| formula | symmetry | case | method | result | experiment |
|---|---|---|---|---|---|
| zinc-blende CdS | F-43m | - | PET-OMat-S (machine-learned potential) | average lattice thermal conductivity at 300 K 17.87 W/mK; directionally averaged lattice thermal conductivity at 300 K without isotope scattering 18.79 W/mK | CdS (P63mc): thermal conductivity = 20 W/(m K) (283 K, handbook value) |
| ordered AlSe0.5S0.5 | P3m1 | keeping the Ga2SeS lattice | HSE06+D3 | calculated VBM–CBM gap 2.0 eV | - |